Computed values

* HfGe2SiO8 (C222): MACE-MPA-0 (machine-learned potential) incompressibility 170 GPa
* Nb4CdAlC2 (P-6m2): MACE-MPA-0 (machine-learned potential) C44 71.09 GPa
* NbWO4 (P-6m2): PBE+D3(BJ) cell parameter a 2.891 Å, length of lattice vector c 9.858 Å, density 7.927 g cm⁻³, average nearest-neighbour interatomic distance 2.058 Å, shortest bond length from W to its first coordination sphere 2.062 Å, longest W bond length in the first coordination shell 2.062 Å
* TiGaSb (Fdd2), +0.8% biaxial strain in the (010) plane: GGA-PBEsol cell parameter a 5.298 Å, unit-cell edge length b 9.171 Å, length of lattice vector c 8.972 Å, density 7.294 g cm⁻³, average nearest-neighbour interatomic distance 2.729 Å, shortest bond length from Ti to its first coordination sphere 2.717 Å
* K2FeC2O6 (Fdd2): PBE+U formation enthalpy -1.98 eV/atom
* H2MnO2, sheet, -1% biaxial strain in its plane: PW91 IP 2.01 eV
* farringtonite Mg3P2O8 (P21/c), +1.5% shear strain between [100] and [010]: GGA-PBE elastic strain energy 0.352 meV per atom, shearing stress (τ) 0.597 GPa
* RuIr2NbO8 (Cmm2), +1.6% uniaxial strain along [001]: MACE-MPA-0 (machine-learned potential) elastic strain energy 1.691 meV per atom, stress along the uniaxial loading direction (positive for tension) 3.108 GPa
* In6P5As (C222), -0.8% biaxial strain in the (001) plane: HSE06@PBE calculated min. direct gap 0.882 eV
* GaAlAsSb (Pmm2), -3% biaxial strain in the (001) plane: GGA-PBE lowest optical phonon frequency at Γ (imaginary shown as negative) 63.57 cm^-1
* Sr3MgO4 (P4/mmm): rigid-ion Morse (force field) volume 15.5 Å³ per atom
* TaWSe4 (P-3m1): rev-vdW-DF2 formation enthalpy -0.67 eV/atom
* GaAlSb2 (Cm), +1.6% uniaxial strain along [001], other dimensions held: GGA-PBE direction-averaged hole mass m_h (harmonic mean) 0.121 m₀
* wolframite-type ScNbO4, +1% biaxial strain in the (001) plane: rSCAN (remark: doubtful) direction-averaged hole mass m_h (harmonic mean) 2.846 m₀
* MoSe2, sheet: HSE06 hybrid DFT IP 5.73 eV
* rhombohedral BaTiO3 (R3m), -1.5% biaxial strain in the (0001) plane: HSE06 hybrid DFT calculated E_gap 3.96 eV; vs measured: unstrained BaTiO3 (P4mm): band gap 3.4 eV
* defect chalcopyrite HgGa2S4 (I-4), -1% uniaxial strain along [001]: CHGNet 0.3.0 (machine-learned potential) volume 23.8 Å³ per atom; vs measured: unstrained HgGa2S4 (I-4): volume 22.21 Å³/atom (diffraction)
* TiSiO4 (P2), -3.6% uniaxial strain along [010], other dimensions held: SevenNet-0 (machine-learned potential) elastic strain energy 7.056 meV per atom, stress along the uniaxial loading direction (positive for tension) -3.425 GPa
* TaN (I41md), +2% biaxial strain in the (001) plane: GGA-PBEsol volume 11.0 Å³ per atom; vs measured: unstrained TaN (P6/mmm): volume 11.28 Å³/atom (diffraction)
* Zr2CO (Fd-3m): r2SCAN meta-GGA (remark: doubtful: it includes the strain energy of another functional's geometry) E − E(R-3m ordering) -4.246 meV per atom
* CsNaGeAs2 (Ima2): DFT-LDA volume 32.0 Å³ per atom
* AlB7P8 (Imm2), at 1 GPa: GFN1-xTB (tight binding) electronic density of states near the Fermi level (within about 0.4 eV) 0.107 states/eV per atom
* In3Ga2Al2P7 (R3m), +1.2% biaxial strain in the (10-10) plane: DFT-LDA volume 22.3 Å³ per atom
* 2H-CuAlO2 (P63/mmc): GGA-PBE (remark: without LO-TO splitting) maximum zone-center phonon frequency (no LO-TO splitting) 813 cm^-1; vs measured: CuAlO2 (delafossite, R-3m): highest zone-centre phonon 767 cm⁻¹ (powder, Raman spectroscopy)